{"formula": "ordered TiS0.5Se1.5", "sg": "Cm", "xc": "r2SCAN+rVV10", "remark": "doubtful: it includes the strain energy of another functional's geometry", "energy relative to the Pmm2 order [meV/atom]": -4.484}
{"formula": "Li2NiO2", "sg": "P-3m1", "case": "120° magnetic spiral", "xc": "PBEsol+U", "largest spin moment on one atom [μB]": 1.729, "energy relative to the parallel start [meV per Ni atom]": 12.21}
{"formula": "V3S2Se4", "sg": "P3m1", "xc": "rev-vdW-DF2", "energy of formation [eV/atom]": -0.80}
{"formula": "YNi2B2", "sg": "Fddd", "case": "uniaxial strain ε = -2% along [001]", "xc": "DFT (PBEsol)", "volume [Å³/atom]": 12.0}
{"formula": "SnPbCd2Br4I4", "sg": "P-1", "case": "under biaxial strain of +2.25% in the (100) plane, other dimensions fixed", "xc": "rVV10", "calculated band gap [eV]": 1.81}
{"formula": "ordered Zr0.5Hf0.5O2", "sg": "Pmmm", "xc": "r2SCAN meta-GGA", "energy of formation [eV/atom]": -3.81}
{"formula": "HfGeO4", "sg": "I4_1/a", "case": "[110]–[001] shear strain: +4.5%", "xc": "HSE06 hybrid DFT", "remark": "doubtful: two programs disagree under PBEsol", "mean distance to the nearest neighbour [Å]": 1.823, "shortest distance from O to its first shell of neighbours [Å]": 1.765, "longest distance from O to its first shell of neighbours [Å]": 1.768}
{"formula": "NaLa2Se3", "sg": "P-3m1", "xc": "vdW-DF3-opt2", "energy of formation [eV/atom]": -1.84}
{"formula": "Pb2Mg5S4Se3", "sg": "R3m", "xc": "MS1", "calculated band gap [eV]": 0.99}
{"formula": "CoPt6Cu5", "sg": "Immm", "xc": "DFT (PBEsol)", "density of states within about 0.4 eV of the Fermi level [states/eV per atom]": 0.983, "spin polarisation near the Fermi level [%]": -22.94, "largest spin moment on one atom [μB]": 2.020}
{"formula": "MgGaSiN3", "sg": "Cc", "case": "(001)-plane biaxial strain: +2%", "xc": "mTASK", "mean electron mass [m_e]": 0.32}
{"formula": "Ni2SiO4 spinel", "xc": "DFT (PBEsol)", "volume [Å³/atom]": 9.2, "measured": "volume 9.30 Å³/atom (293 K, diffraction)"}
{"formula": "TaF4", "sg": "I4/mmm", "xc": "HISS+SOC", "calculated band gap [eV]": 0.00}
{"formula": "rhombohedral Al4C3", "case": "[0001]–[11-20] shear strain: +3.38%", "xc": "HSE06 hybrid DFT", "mean distance to the nearest neighbour [Å]": 1.956, "shortest distance from C to its first shell of neighbours [Å]": 1.913, "longest distance from C to its first shell of neighbours [Å]": 2.189}
{"formula": "Hf2ZrNbS8", "sg": "P3m1", "case": "under 2 GPa pressure", "xc": "rev-vdW-DF2", "volume [Å³/atom]": 20.3}
{"formula": "BiF3", "sg": "P63/mmc", "case": "at 5 GPa", "xc": "r2SCAN meta-GGA", "onset of strong absorption (10 per μm) [eV]": 6.035, "reflectance at 589 nm [%]": 10.16, "refractive index at 589 nm": 1.936, "extinction coefficient at 589 nm": 0.000, "refractive index at 193 nm": 2.927, "extinction coefficient at 193 nm": 0.951, "measured": "BiF3 (phase not stated) at ambient pressure: refractive index 1.74 (at 589 nm)"}
{"formula": "TiMo2S8", "sg": "P-3m1", "xc": "r2SCAN+D3(BJ)", "energy of formation [eV/atom]": -0.56}
{"formula": "Sr2ZrAu3Sb4", "sg": "P-4m2", "case": "same cell size and shape as Sr2ZrPd3Sb4", "xc": "MACE-MPA-0 (machine-learned potential)", "elastic constant C44 [GPa]": 16.41, "Poisson's ratio (Hill average)": 0.409}
{"formula": "ZnZrO3", "sg": "I4/mcm", "xc": "DFT (PBEsol)", "remark": "doubtful", "hole mass (harmonic mean over directions) [m_e]": 1.082}
{"formula": "Sr2FeIr4Ge3", "sg": "P-4m2", "xc": "LDA+SOC", "net moment [μB/atom]": 0.28}
{"formula": "TaNb2Si2", "sg": "P4/mbm", "case": "+1.6% biaxial strain in the (110) plane, other dimensions held", "xc": "r2SCAN meta-GGA", "mean distance to the nearest neighbour [Å]": 2.555, "shortest distance from Si to its first shell of neighbours [Å]": 2.431, "longest distance from Si to its first shell of neighbours [Å]": 2.719}
{"formula": "SrMnPb", "sg": "P4/nmm", "case": "on the lattice of SrMnGe", "xc": "HISS", "calculated band gap [eV]": 0.00}
{"formula": "Hf3Rh2PdAl3", "sg": "P-62m", "case": "(0001)-plane biaxial strain: -3%", "xc": "PET-OMat-S (machine-learned potential)", "energy relative to the unstrained cell [meV/atom]": 10.54, "mean in-plane stress, positive in tension [GPa]": -3.216}
{"formula": "Ag2CdSnTe4", "sg": "I-42m", "xc": "rVV10", "remark": "doubtful: it includes the strain energy of another functional's geometry", "energy of formation [eV/atom]": -0.13}